zinc-blende GaN (F-43m); SevenNet-l3i5+D3(BJ) (machine-learned potential); V/N: 11.5 Å³ per atom [experiment: GaN (P63mc): volume = 11.52 Å³/atom (diffraction)]
Nb2WMoSi8 (Cmm2); DFT (LDA); V/N: 13.7 Å³ per atom
MnFeCo₃Ni₃ (P4̄m2); DFT-PBEsol; V/N: 10.6 Å³ per atom
Co₃Pd₃Ni₂ (Pmm2); DFT-PBEsol; V/N: 12.1 Å³ per atom
LuYAl₂O₆ (R32), +2% biaxial strain parallel to (0001); DFT-PBE; V/N: 10.5 Å³ per atom
BaSrZrTiO₆ (F4̄3m); DFT-PBEsol; V/N: 13.2 Å³ per atom
ThCr2Si2-type SrCo₂P₂; DFT-PBE; V/N: 16.6 Å³ per atom [experiment: volume = 16.71 Å³/atom (diffraction)]
BaSrRu₂O₆ (Amm2), +3% [100] uniaxial strain; DFT-PBE; V/N: 13.1 Å³ per atom
Li₂ZnMnO₄ (P6̄m2); PET-OMat-S (machine-learned potential); V/N: 10.6 Å³ per atom
GaB5N6 (P-62m); r2SCAN+D3(BJ); V/N: 9.6 Å³ per atom
B1 PbS, at 1 GPa; MACE-MPA-0 (machine-learned potential); V/N: 26.7 Å³ per atom [experiment: PbS (Fm-3m) at ambient pressure: volume = 25.91 Å³/atom (150 K, diffraction)]
NiPdGeSi (Pm), +2% biaxial strain parallel to (100); DFT-PBEsol; V/N: 14.2 Å³ per atom
Ge2Si (I-4m2), -2% biaxial strain in the (110) plane; DFT-PBEsol; V/N: 21.4 Å³ per atom
ZrMoN₂ (P3̄m1), P3̄m1 ordered phase, 62% dissimilar pairs; DFT-PBEsol; V/N: 10.9 Å³ per atom
BN (F-43m), -2% biaxial strain in the (001) plane; GFN1-xTB (tight binding); V/N: 5.7 Å³ per atom [experiment: unstrained BN (F-43m): volume = 5.91 Å³/atom (diffraction)]
Ti₂InCN₂ (Cm); PET-OMat-S (machine-learned potential); V/N: 11.0 Å³ per atom
CsCl-type MgRh; MACE-MPA-0 (machine-learned potential); V/N: 15.4 Å³ per atom [experiment: volume = 14.88 Å³/atom (diffraction)]
Rb₂PbCdBr₆ (P4/mmm), at 1.5 GPa; PET-MAD-S 1.6 (machine-learned potential); V/N: 35.5 Å³ per atom
NaBaZrBiO6 (P42/mmc); MACE-MPA-0 (machine-learned potential); V/N: 15.1 Å³ per atom
beta-GaS; PBE+D3(BJ); V/N: 21.5 Å³ per atom [experiment: volume = 21.57 Å³/atom (diffraction)]
HfTiNi₂Si₄ (Pm), -2% [100] uniaxial strain; DFT-PBE; V/N: 14.3 Å³ per atom
TiTa2Nb2N5 (C2/m), -1% biaxial strain in the (001) plane; DFT-PBE; V/N: 10.5 Å³ per atom
Ta₃SbO₁₀ (P4mm); PET-MAD-S 1.6 (machine-learned potential); V/N: 18.5 Å³ per atom
In2GaAs3 (P3m1); PET-OMat-S (machine-learned potential); V/N: 27.7 Å³ per atom